compound; space group; system; theory; remark; result; measured
rhombohedral Ge6SiC; R3m, No. 160; -1% uniaxial strain along [0001]; GFN1-xTB (tight binding); -; volume 21.0 Å³/atom; -
RbLiTlSb; R3m; -; DFT-PBEsol; -; "hole mass (harmonic mean over directions) 0.386 m_e; shear modulus (Hill average) 9.60 GPa; Young's modulus (Hill average) 24.46 GPa; elastic constant C11 37.36 GPa; elastic constant C12 14.47 GPa"; -
tetragonal NaLiRaSnSe4; I-4, No. 82; -; PBEsol+SOC; -; mean electron effective mass 0.23 m_e; -
BaAuGa3; I4mm; -; DFT-PBEsol; -; bulk modulus 65 GPa; -
CrB-type ScSi; Cmcm; -; GAM; -; volume 16.7 Å³/atom; -
3C-SiC; -; -; DFT-HSE06; -; calculated smallest direct gap 5.755 eV; smallest direct gap 6.0 eV (3C, 298 K)
tetragonal MoRuAu; I4mm, No. 107; -; OFR2; -; calculated band gap 0.00 eV; -
SnInAsSe; P3m1; -; rev-vdW-DF2; -; bulk modulus 31 GPa; -
orthorhombic MgZr3N; Pmmm, No. 47; -3.6% biaxial strain in the (100) plane, other dimensions held; PET-OMAD-S (machine-learned potential); without LO-TO splitting; highest zone-center phonon frequency 627 cm-1; -
tetragonal AlB4N5; I-4, No. 82; -; DFT-r2SCAN; -; "lattice constant a 5.945 Å; lattice constant c 3.793 Å; density 3.475 g/cm³; mean distance to the nearest neighbour 1.597 Å; shortest distance from N to its first shell of neighbours 1.567 Å; longest distance from N to its first shell of neighbours 1.621 Å"; -
trigonal Nb2V2Au3; P3m1, No. 156; -; DFT-PBEsol; not the ground state; net magnetic moment 0.10 μB/atom; -
trigonal SrCd2Bi2; P-3m1, No. 164; -; DFT (LDA); -; volume 30.3 Å³/atom; -
monoclinic Sn2GeSeS2; Cm, No. 8; -; DFT-PBEsol; -; "density 5.405 g/cm³; mean distance to the nearest neighbour 2.682 Å; lattice constant a 20.93 Å; lattice constant b 4.008 Å; lattice constant c 7.038 Å; β of the conventional cell 109.4 °"; -
tetragonal Fr2AsCl5; I4mm, No. 107; -0.75% biaxial strain in the (001) plane; DFT-r2SCAN; -; volume 36.7 Å³/atom; -
hexagonal Zr3Ti3Ge2As; P-62m, No. 189; -; PET-MAD-S 1.6 (machine-learned potential); -; lowest optical phonon at the zone centre (negative if imaginary) 117.2 cm⁻¹; -
tetragonal Mg3CdSe4; P-4m2, No. 115; -; PBE0-1/3; -; calculated smallest direct gap 4.134 eV; -
orthorhombic NiCN2; Cmcm, No. 63; -; DFT-HSE06; -; formation energy -0.08 eV/atom; -
rhombohedral In5As2P3; R3m, No. 160; -; PET-MAD-S 1.6 (machine-learned potential); -; "elastic constant C44 23.92 GPa; Poisson's ratio (Hill average) 0.305; Vickers hardness (empirical estimate) 4.126 GPa; longitudinal speed of sound in a polycrystal 4.388 km/s; transverse speed of sound in a polycrystal 2.322 km/s; elastic Debye temperature 258.3 K"; -
pyrochlore Lu2V2O7; -; -; DFT-r2SCAN; without LO-TO splitting; highest zone-center phonon frequency 730 cm-1; -
tetragonal MgZn4; I4/m, No. 87; -; DFT-r2SCAN; -; calculated band gap 0.00 eV; -
cubic Si4Ge3C; P-43m, No. 215; -; GFN1-xTB (tight binding); -; calculated band gap 0.00 eV; -
trigonal TaNbVN3; P3, No. 143; -; vdW-DF-cx; -; density of states within about 0.4 eV of the Fermi level 0.283 states/eV per atom; -
monoclinic YScO4; Cm, No. 8; +1% biaxial strain in the (010) plane; DFT-r2SCAN; -; "longest distance from Y to its first shell of neighbours 2.380 Å; strain normal to the (010) plane -1.101 %"; -
tetragonal Sc2NbSi2; P4/mbm, No. 127; -; DFT-PBEsol; -; "density of states within about 0.2 eV of the Fermi level 0.757 states/eV per atom; shear modulus (Hill average) 88.21 GPa; Young's modulus (Hill average) 213.7 GPa; elastic constant C11 275.7 GPa; elastic constant C12 64.19 GPa; elastic constant C13 76.74 GPa"; -
Mg2PN3; Cmc21; -0.5% uniaxial strain along [001]; BLYP; -; volume 11.2 Å³/atom; unstrained Mg2PN3 (Cmc21): volume 10.87 Å³/atom (diffraction)
t-ZrO2; -; +2% uniaxial strain along [100]; TM; -; volume 11.4 Å³/atom; unstrained ZrO2 (P42/nmc): volume 11.13 Å³/atom (diffraction)
trigonal HfSeTe; P3m1, No. 156; +1% biaxial strain in the (0001) plane; SCAN+rVV10; -; "energy relative to the unstrained cell 1.331 meV/atom; mean in-plane stress, positive in tension 0.932 GPa"; -
hexagonal Cu3Sn; P6_3/mmc, No. 194; +2% biaxial strain in the (0001) plane, other dimensions held; PET-OMAD-S (machine-learned potential); -; "energy relative to the unstrained cell 7.571 meV/atom; mean in-plane stress, positive in tension 4.148 GPa"; -
Ti2MoZn; Fm-3m; -; vdW-DF2; -; "density of states within about 0.2 eV of the Fermi level 1.099 states/eV per atom; mean Fermi velocity 2.723 10⁵ m/s"; -
rock-salt GeSe; Fm-3m, No. 225; -; DFT-HSE06; -; calculated band gap 0.41 eV; GeSe (Pnma): band gap 1.0 eV (single crystal, optical absorption)
tetragonal V2NbSi2; P4/mbm, No. 127; -; DFT-PBEsol; -; volume 13.8 Å³/atom; -
Ga3In2Bi5; I-4m2; +2.4% biaxial strain in the (100) plane, other dimensions held; HSE12; -; "density of states within about 0.2 eV of the Fermi level 0.036 states/eV per atom; energy relative to the unstrained cell 11.64 meV/atom; mean in-plane stress, positive in tension 2.127 GPa"; -